First-principles data

formula; space group; system; method; remark; volume [Å³/atom]; measured
CaSrSi; #216; -; OFR2; -; 33.0; CaSrSi (Pnma): volume = 30.63 Å³/atom (diffraction)
Mg2HgZn2Se5; I-4m2; at 1.5 GPa; PET-MAD-S 1.6+D3(BJ) (machine-learned potential); -; 24.4; -
HfVBr6; P-31m; -; r²SCAN+D3(BJ); -; 30.1; -
Cd7MgSSe7; #156; -1% biaxial strain in the (0001) plane; HSE06 hybrid DFT; -; 27.9; -
PdRuZrSi2; #119; -; LAK; -; 15.9; -
Ti4SiGe3Te4; #121; -; vdW-DF3-opt2; doubtful: it relaxed to a cell whose proportions differ from the given one's by over 8%; 20.3; -
BiSrNa2F; #123; -; DFT (PBEsol); -; 23.8; -
GaIn2N3; #164; +0.75% uniaxial strain along [0001]; r2SCAN meta-GGA; -; 11.6; -